With DFT (PBEsol), we obtain for ordered Mg<sub>0.25</sub>Cd<sub>0.75</sub>Se<sub>0.5</sub>Te<sub>0.125</sub>S<sub>0.375</sub> (Cm, #8) an average distance between Te and its 4 nearest neighbours of 2.746 angstrom and an average distance between S and its 4 nearest neighbours of 2.522 angstrom.
Calculations on the (100) surface plane of ordered PtGe<sub>0.5</sub>Si<sub>0.5</sub> (Pmn2<sub>1</sub>, #31) (film thickness 7.2 Å) with DFT (PBE) yield a density of states within about 0.2 eV of the Fermi energy of 0.407 states/eV per atom.
Measurements on SiC (hexagonal, P63mc) find a mean surface energy of 3 J/m². With MACE-MPA-0 (machine-learned potential), we obtain for the (100) surface plane of SiC (Pmma, #51) (film thickness 4.5 Å) a surface energy per unit area of 1.64 J/m2.
Calculations on SrB<sub>6</sub> (Pm-3m, #221) with DFT (LDA) yield a computed energy separation between the highest filled and lowest empty states of 0.000 eV.
Calculations on a neutral magnesium antisite on the zinc site (site 2 of 3) in ordered Mg<sub>0.2</sub>Hg<sub>0.2</sub>Zn<sub>0.6</sub>S (Cm, #8) (supercell size: 30 atoms, reference: pure elements) with DFT (r2SCAN) (remark: doubtful: it includes the strain energy of another functional's geometry) yield a defect formation enthalpy ΔH<sub>f</sub> of -1.35 eV.
With DFT (PBEsol), we obtain for the (100) surface of Ge2Si5C (I-4) (10.5 Å film) a valence band maximum below the vacuum level of 4.87 eV.
Calculations on the (11-20) surface plane of WC-type CrC (film thickness 4.0 Å) with PW91 (remark: doubtful: it includes the strain energy of another functional's geometry) yield a surface energy per unit area of 3.49 J/m2.
With DFT (PBE), we obtain for a substitutional magnesium impurity at the lithium site in Ta<sub>2</sub>LiAgO<sub>6</sub> (R3, #146) (1-in-4 replacement) a unit-cell parameter a of 5.409 angstrom, a unit-cell edge length c of 14.04 angstrom, an average bond length at the dopant site (6 nearest neighbors) of 2.181 angstrom and a lattice volume change on a per-atom basis of -0.224 %.
Calculations on a neutral hafnium vacancy in Hf<sub>2</sub>S (P6<sub>3</sub>/mmc, #194) (supercell size: 24 atoms, chemical potential limit: S-rich) with PET-OMat-S (machine-learned potential) yield a defect formation enthalpy ΔH<sub>f</sub> of 1.17 eV.
Calculations on a neutral platinum antisite on the cadmium site in CdPtY (I4mm, #107) (supercell size: 27 atoms, reference: pure elements) with DFT (LDA) (remark: doubtful: it includes the strain energy of another functional's geometry) yield a defect formation enthalpy ΔH<sub>f</sub> of -0.94 eV.
Experimentally, InN (P63mc) has a volume of 15.39 Å³/atom (diffraction). Calculations on wurtzite InN with DFT (PBEsol) yield a volume per atom of 15.4 Å3/atom.
Calculations on the (110) surface plane of Ge (Ia-3, #206) (film thickness: 4.9 Å, termination: H) with DFT (r2SCAN) yield a distance between the slab's top and bottom atomic planes, not counting H of 4.687 angstrom and a minimum interatomic distance excluding H atoms of 2.399 angstrom.
Calculations on a neutral native nitrogen interstitial in cubic Hf<sub>3</sub>N<sub>4</sub> (I-43d, #220) (28 atoms/cell) with r2SCAN+rVV10 yield a cell spin magnetic moment of 1 μB and a largest atomic spin magnetic moment of 0.244 μB.
With MACE-MPA-0 (machine-learned potential), we obtain for BaSrSnPbO6 (F-43m) an ω<sub>max</sub>(Γ) of the simulation cell of 709.1 cm-1.
With DFT (LDA), we obtain for WRb<sub>4</sub>SeO<sub>6</sub> (P3, #143) a volume per atom of 21.3 Å3/atom.
Calculations on a neutral native titanium interstitial in ordered Hf<sub>0.5</sub>Zr<sub>0.25</sub>Ti<sub>0.25</sub>O<sub>2</sub> (P-42m, #111) (supercell size: 24 atoms, reference: pure elements) with revTPSS (remark: doubtful: it includes the strain energy of another functional's geometry) yield a defect formation enthalpy ΔH<sub>f</sub> of 1.33 eV.
With PET-OMAD-S (machine-learned potential), we obtain for ordered Si<sub>1.5</sub>Ge<sub>0.5</sub>C (Imm2, #44) a volume per atom of 13.1 Å3/atom.
With PBE+D3(BJ), we obtain for ScSbSeTe<sub>2</sub> (R3m, #160) a formation energy of -0.77 eV atom⁻¹.
With DFT (LDA), we obtain for the (100) surface plane of TaSiAs (P4/nmm, #129) (film thickness 8.8 Å) (remark: doubtful: it includes the strain energy of another functional's geometry) a surface energy per unit area of 2.21 J/m2.
With HSE06@PBE, we obtain for the (100) surface plane of rutile HfO<sub>2</sub> (film thickness 9.7 Å) a valence band maximum below the vacuum level of 8.96 eV.
Calculations on the (010) surface plane of ordered Ga<sub>0.75</sub>Al<sub>0.25</sub>P<sub>0.5</sub>As<sub>0.5</sub> (Cm, #8) (film thickness 7.9 Å) with DFT (r2SCAN) yield a computed E<sub>g</sub>^dir of 1.830 eV.
With RPBE, we obtain for Ga3AsSb2 (P3m1) (remark: doubtful) a density of states within about 0.4 eV of the Fermi energy of 0.042 states/eV per atom.
Calculations on Zn<sub>3</sub>Hg<sub>3</sub>S<sub>4</sub>Se<sub>2</sub> (P3m1, #156) with DFT (PBEsol) yield a unit-cell parameter a of 4.012 angstrom and a unit-cell edge length c of 20.03 angstrom.
Calculations on the (100) surface plane of NiTiSi<sub>2</sub> (Pmn2<sub>1</sub>, #31) (film thickness 5.7 Å) with DFT (PBEsol) yield a density of states within about 0.2 eV of the Fermi energy of 0.717 states/eV per atom.
Calculations on the (100) surface plane of Co<sub>5</sub>Ru (C2/m, #12) (film thickness 18.3 Å) with DFT (PBEsol) (remark: doubtful) yield a density of states within about 0.2 eV of the Fermi energy of 1.429 states/eV per atom and a spin polarisation in the vicinity of the Fermi level of -22.37 %.
Calculations on the (111) surface of Mg3Cd (Pm-3m) (5.1 Å film) with DFT (PBEsol) yield a density of states within about 0.2 eV of the Fermi energy of 0.407 states/eV per atom.
Calculations on a neutral nitrogen interstitial in ordered W<sub>0.5</sub>Mo<sub>0.5</sub>Ru<sub>3</sub> (P-6m2, #187) (24 atoms/cell) with DFT (PBEsol) yield a density of states within about 0.4 eV of the Fermi energy of 0.766 states/eV per atom.
Calculations on AlGa<sub>2</sub>P<sub>2</sub>As (Cm, #8) with SevenNet-0 (machine-learned potential) (remark: without LO-TO splitting) yield a highest optical phonon frequency at Γ of 387 cm-1.
Calculations on Ag<sub>2</sub>Li<sub>3</sub>F<sub>5</sub> (Immm, #71) with PET-MAD-S 1.6 (machine-learned potential) yield a volume per atom of 10.6 Å3/atom.
With DFT (PBEsol), we obtain for a neutral gallium vacancy (site 3 of 3) in AlGa<sub>3</sub>In<sub>2</sub>P<sub>6</sub> (P3m1, #156) (supercell size: 36 atoms, reference: pure elements) (remark: doubtful) a defect formation enthalpy ΔH<sub>f</sub> of 4.38 eV.
Calculations on Na<sub>3</sub>Cl<sub>2</sub>I (P-3m1, #164) with PET-OMAD-S+D3(BJ) (machine-learned potential) yield a volume per atom of 24.0 Å3/atom.
Calculations on HfSnSi2O8 (I-4m2) with DFT (PBE) yield a volume per atom of 11.0 Å3/atom.